Simulation summary

crystal; space group; experimental value; functional; result
rocksalt terbium nitride; -; volume = 15.01 Å³/atom (diffraction); HSE06; volume 14.9 Å3/atom
orthorhombic ruthenium sesquisilicide; -; -; optB86b-vdW; formation energy per atom -0.59 eV per atom
CdCl2-type nickel(II) chloride; No. 166; a = 3.478, c = 17.41 Å; PBEsol; "a 3.421 Å; length of lattice vector c 18.115 Å"
EuO; Fm-3m; bulk modulus = 92 GPa (single crystal, 78 K, adiabatic); PBE; bulk modulus B_0 96 GPa